{"formula": "Ga2AlPAs2", "sg": "Imm2", "xc": "DFT (r2SCAN)", "calculated widest gap near the Fermi level [eV]": 1.614, "calculated gap between filled and empty levels [eV]": 1.614}
{"formula": "Ge3Si", "sg": "R3m, No. 160", "xc": "r²SCAN+rVV10", "calculated widest gap near the Fermi level [eV]": 0.622, "calculated gap between filled and empty levels [eV]": 0.622}
{"formula": "zinc-blende GaP", "sg": "F-43m", "xc": "HSE06@PBE", "calculated widest gap near the Fermi level [eV]": 2.272, "calculated gap between filled and empty levels [eV]": 2.272, "experiment": "band gap = 2.24 eV (300 K)"}
{"formula": "BiSb3Te6", "sg": "Cm", "xc": "RPBE+D3", "calculated widest gap near the Fermi level [eV]": 0.233, "calculated gap between filled and empty levels [eV]": 0.233, "experiment": "BiSb3Te6 (alloy, R-3m): band gap = 0.17 eV (FTIR absorption edge)"}
{"formula": "HgCdS2", "sg": "P3m1, No. 156", "case": "neutral vacancy on the sulfur sublattice (VS) (site 5 of 6), 36-atom cell", "xc": "revPBE", "calculated widest gap near the Fermi level [eV]": 0.522, "calculated gap between filled and empty levels [eV]": 0.522}
{"formula": "BeLiP", "sg": "P4/nmm, No. 129", "case": "neutral vacancy on the phosphorus sublattice (VP), 48-atom cell", "xc": "r²SCANh", "remark": "doubtful: the moment doesn't fit the electron count, so bands are partly filled on this k-mesh", "calculated widest gap near the Fermi level [eV]": 1.497, "calculated gap between filled and empty levels [eV]": 0.000, "net spin moment of the cell [μB]": 0.500, "largest spin moment on one atom [μB]": 0.028}
{"formula": "corundum-type In2O3", "xc": "PBE0", "calculated widest gap near the Fermi level [eV]": 3.421, "calculated gap between filled and empty levels [eV]": 3.421, "experiment": "band gap = 3.0 eV (corundum type, approximate)"}
{"formula": "InY3N4", "sg": "Pmmm, No. 47", "case": "neutral copper interstitial defect (Cu_i), 32-atom cell", "xc": "DFT (PBEsol)", "calculated widest gap near the Fermi level [eV]": 0.402, "calculated gap between filled and empty levels [eV]": 0.000}
{"formula": "GeSi2N4", "sg": "Cc, No. 9", "case": "neutral antisite silicon on the germanium sublattice (SiGe), 28-atom cell", "xc": "DFT (r2SCAN)", "calculated widest gap near the Fermi level [eV]": 4.054, "calculated gap between filled and empty levels [eV]": 4.054}
{"formula": "HfO2", "sg": "P42/nmc", "xc": "hybrid DFT (HSE06)", "calculated widest gap near the Fermi level [eV]": 6.328, "calculated gap between filled and empty levels [eV]": 6.328, "experiment": "HfO2 (monoclinic, P21/c): band gap = 5.7 eV"}
{"formula": "SiO2", "sg": "Fddd, No. 70", "xc": "HSE06@PBE", "calculated widest gap near the Fermi level [eV]": 7.530, "calculated gap between filled and empty levels [eV]": 7.530, "experiment": "SiO2 (phase not stated): band gap = 9.0 eV (300 K)"}
{"formula": "GeSnSSe", "sg": "R3m", "case": "neutral Sn vacancy, 28-atom cell", "xc": "rev-vdW-DF2", "calculated widest gap near the Fermi level [eV]": 0.514, "calculated gap between filled and empty levels [eV]": 0.000}
{"formula": "SnGe4Si7", "sg": "P1, No. 1", "case": "neutral antisite tin on the silicon sublattice (SnSi) (site 1 of 7), 24-atom cell", "xc": "DFT (r2SCAN)", "calculated widest gap near the Fermi level [eV]": 0.410, "calculated gap between filled and empty levels [eV]": 0.410}
{"formula": "Al4PAs3", "sg": "Pmm2", "xc": "DFT (r2SCAN)", "calculated widest gap near the Fermi level [eV]": 1.655, "calculated gap between filled and empty levels [eV]": 1.655}
{"formula": "Al3GaPAs3", "sg": "R3m, No. 160", "xc": "PBEsol+D3", "calculated widest gap near the Fermi level [eV]": 1.280, "calculated gap between filled and empty levels [eV]": 1.280}
{"formula": "AlInS3", "sg": "P63/mmc, No. 194", "case": "indium-site tin (SnIn), 12.5% Sn", "xc": "hybrid DFT (HSE06)", "remark": "doubtful", "calculated widest gap near the Fermi level [eV]": 0.892, "net spin moment of the cell [μB]": 0.500, "largest spin moment on one atom [μB]": 0.135}
{"formula": "Lu2MgS4", "sg": "I41/amd, No. 141", "case": "magnesium-site silver (AgMg), 1 in 4", "xc": "PBE0", "calculated widest gap near the Fermi level [eV]": 2.675, "calculated gap between filled and empty levels [eV]": 0.000}
{"formula": "β-InCl", "sg": "Cmcm, No. 63", "case": "neutral fluorine interstitial defect (F_i), 24-atom cell", "xc": "AM05", "calculated widest gap near the Fermi level [eV]": 1.575, "calculated gap between filled and empty levels [eV]": 0.000}
{"formula": "Ge3N4", "sg": "I-43d", "case": "B substituting for Ge, 1 in 12", "xc": "revPBE", "calculated widest gap near the Fermi level [eV]": 1.954, "calculated gap between filled and empty levels [eV]": 0.000}
{"formula": "Ga2InP3", "sg": "I-4m2, No. 119", "case": "neutral oxygen interstitial defect (O_i), 30-atom cell", "xc": "PBE0@PBE", "calculated widest gap near the Fermi level [eV]": 2.588, "calculated gap between filled and empty levels [eV]": 2.588}
{"formula": "CdMgSSe", "sg": "P3m1, No. 156", "case": "neutral antisite magnesium on the cadmium sublattice (MgCd), 36-atom cell", "xc": "HSE03", "calculated widest gap near the Fermi level [eV]": 2.349, "calculated gap between filled and empty levels [eV]": 2.349}
{"formula": "4H-SiC", "case": "neutral vacancy on the carbon sublattice (VC) (site 1 of 2), 32-atom cell", "xc": "DFT (PBEsol)", "calculated widest gap near the Fermi level [eV]": 0.800, "calculated gap between filled and empty levels [eV]": 0.034, "experiment": "undoped SiC (4H, P63mc): band gap = 3.3 eV"}
{"formula": "V3NaO8", "sg": "P21/m, No. 11", "case": "neutral vacancy on the oxygen sublattice (v_O) (site 1 of 8), 48-atom cell", "xc": "DFT (PBEsol)", "calculated widest gap near the Fermi level [eV]": 1.218, "calculated gap between filled and empty levels [eV]": 0.000}
{"formula": "GeSiO4", "sg": "C2221, No. 20", "case": "oxygen-site nitrogen (NO) (site 1 of 2), 12.5% N", "xc": "DFT (PBEsol)", "calculated widest gap near the Fermi level [eV]": 2.606, "calculated gap between filled and empty levels [eV]": 0.795}
{"formula": "Al6P2AsSb3", "sg": "Pmm2", "xc": "PW91", "calculated widest gap near the Fermi level [eV]": 0.872, "calculated gap between filled and empty levels [eV]": 0.872}
{"formula": "AlInSc2O6", "sg": "R3, No. 146", "case": "indium-site tin (SnIn), 1 in 4", "xc": "DFT (PBE)", "calculated widest gap near the Fermi level [eV]": 2.519, "calculated gap between filled and empty levels [eV]": 0.000}
{"formula": "Zr3Si3N8", "sg": "R3, No. 146", "case": "neutral oxygen interstitial defect (O_i), 28-atom cell", "xc": "PBE0@PBE", "calculated widest gap near the Fermi level [eV]": 4.670, "calculated gap between filled and empty levels [eV]": 4.670}
{"formula": "Mn4MgO6", "sg": "P-1, No. 2", "case": "manganese-site iron (FeMn) (site 1 of 2), 1 in 12", "xc": "hybrid DFT (HSE06)", "calculated widest gap near the Fermi level [eV]": 1.639, "calculated gap between filled and empty levels [eV]": 1.639, "net spin moment of the cell [μB]": 5, "largest spin moment on one atom [μB]": 3.893}
{"formula": "Al2Ga2AsPSb2", "sg": "Pm", "case": "neutral Sb vacancy (site 2 of 2), 32-atom cell", "xc": "rSCAN", "remark": "doubtful: the moment doesn't fit the electron count, so bands are partly filled on this k-mesh", "calculated widest gap near the Fermi level [eV]": 0.385, "calculated gap between filled and empty levels [eV]": 0.000}
{"formula": "MgCsF3", "sg": "Pm-3m, No. 221", "case": "magnesium-site indium (InMg), 12.5% In", "xc": "HSE06@PBE", "calculated widest gap near the Fermi level [eV]": 4.475, "calculated gap between filled and empty levels [eV]": 1.371, "net spin moment of the cell [μB]": 1, "largest spin moment on one atom [μB]": 0.335}
{"formula": "Sb2S3", "sg": "R-3m, No. 166", "case": "neutral vacancy on the sulfur sublattice (VS) (6-fold site), 35-atom cell", "xc": "vdW-DF-C09", "remark": "doubtful", "calculated widest gap near the Fermi level [eV]": 0.205, "experiment": "undoped Sb2S3 (Pnma): band gap = 1.78 eV (298 K, direct)"}
{"formula": "Sc5YN6", "sg": "P2/m, No. 10", "case": "scandium-site indium (InSc) (site 1 of 3), 1 in 10", "xc": "r²SCANh", "calculated widest gap near the Fermi level [eV]": 1.298, "calculated gap between filled and empty levels [eV]": 1.298}